Calculated properties

| Compound | Symmetry | Case | Functional | Cell volume per atom [Å³/atom] | experimental value |
|---|---|---|---|---|---|
| ordered Ta0.5Nb0.5CoSi2 | P-4m2 | - | PET-OMat-S (machine-learned potential) | 13.5 | - |
| KRbNaHoF6 | P42/mmc | - | SevenNet-l3i5 (machine-learned potential) | 18.0 | - |
| Zn6NPBi2 | Fm-3m | - | r²SCAN | 18.2 | - |
| CoPt2Pd | P4/mmm | - | GGA-PBEsol | 13.8 | - |
| HgGeTe | Pmn2_1 | - | r²SCAN | 31.2 | - |
| Au2Ag3 | R-3m | - | LDA | 16.4 | - |
| ordered Mg0.4Cd0.4Zn0.2S | Cm | - | MACE-MPA-0 (machine-learned potential) | 23.7 | - |
| C12H12S4 | P2_1/c | P = 4 GPa | LDA | 8.1 | C12H12S4 (P21/c) at ambient pressure: volume = 10.66 Å³/atom (296 K, diffraction) |
| CH3SiNO | Pnma | - | rVV10 | 12.2 | - |
| Sc2HfNiCu2Al3 | Amm2 | +2.4% biaxial strain in the (001) plane | GGA-PBEsol | 16.3 | - |
| CoPt4Ni3Si4 (cobalt platinum nickel silicide) | Pm | (001) biaxial strain, ε = -1.5% | r²SCAN | 12.5 | - |
| SnTiPtSe6 (tin titanium platinum selenide) | P312 | - | r2SCAN+D3(BJ) | 24.0 | - |
| HgMg2S2Te | P3m1 | +0.5% [0001] uniaxial strain | LDA | 26.2 | - |
| mercury(II) cyanamide (HgCN2) | P2_1/c | (001) biaxial strain, ε = -1.5% | r2SCAN+rVV10 | 14.9 | unstrained HgCN2 (P21/c): volume = 15.25 Å³/atom (diffraction) |
| RbF | R3m | - | LDA | 20.2 | RbF (Fm-3m): volume = 22.43 Å³/atom (diffraction) |
| BeCAs2 | I-42d | - | PBE0-1/3 | 14.8 | - |